First-principles data

MnAlO2(BO3) (P-1, No. 2) by r²SCAN+U → mean atomic volume 8.4 A^3/atom
Cu2ScAlO4 (P6_3/mmc, No. 194) by r2SCAN → mean atomic volume 10.5 A^3/atom
CuAl2-type iron digermanide by PBEsol → bulk elastic modulus 149 GPa
Ti8AlC4 (I4/m), (100) surface by r2SCAN → electron work function 3.76 eV
YCo3Ti2N4 (R-3m, No. 166) by r2SCAN → magnetic moment per atom 0.00 Bohr magnetons per atom
Na4SrLa3Ta2V6O24 (R32, No. 155), u: 2.9, j: 0.36, bands: r2scan, kelvin: 600 by r²SCAN+DMFT on the frontier bands at 600 K with U = 2.9 eV and J = 0.36 eV, paramagnetic → paramagnetic gap from DMFT on the frontier bands 0.0 eV, long-time local moment mz (frontier-band DMFT, PM phase) 0.8 μB
RbN2 (Immm, No. 71) by r2SCAN → formation energy from the elements -0.20 eV/atom
Mg2Mo3O8 (P63mc) by r²SCAN+U → mean atomic volume 11.0 A^3/atom; vs lab value: volume 10.93 Å³/atom (293 K, diffraction)
CaTa2Ni4 (P4/mmm) by r2SCAN (remark: the magnetic order is undecided) → magnetic moment per atom 0.01 Bohr magnetons per atom
CoSn2Si2 (P1) by r2SCAN → formation energy from the elements -0.17 eV/atom
A15 W3Si (Pm-3n) by r2SCAN → bulk elastic modulus 298 GPa
La4NiTi2N7 (Immm, No. 71) by r²SCAN+DMFT at 600 K with a fixed double counting, paramagnetic → DMFT bandgap Eg in the PM phase 0.0 eV, effective mass enhancement from dynamical mean-field theory 1.15, γ_DMFT per f.u. 7.0 mJ/(mol K²), largest unscreened (instantaneous) local moment along one axis within DMFT 1.05 μB, largest long-time local moment (z component, paramagnetic DMFT) 0.14 μB
MnPd8 (P-1) by r2SCAN → maximum on-site magnetic moment 4.20 μB, Js 0.59 T, absolute spin polarisation at the Fermi level 57 %, min(E_non-FM) − EFM 24 meV per magnetic atom
boron oxide (P3_2, No. 145) by r²SCANh → calculated minimum vertical gap between the valence and conduction bands 10.25 eV, ρ_calc 3.20 g/cm^3, energy above the convex hull of competing phases 46 meV per atom; vs lab value: B2O3 (amorphous): density 1.844 g/cm³ (291 to 298 K)
CoSbO3 (P2_1, No. 4) by r²SCAN+U+rVV10 → maximum on-site magnetic moment 2.59 μB, Js 0.00 T, min(E_non-FM) − EFM -5 meV per magnetic atom
K3MnGa2O6(OH)4 (P1, No. 1) by r2SCAN → ρ_calc 2.76 g/cm^3, energy above the convex hull of competing phases 41 meV per atom, cohesive energy 4.06 eV/atom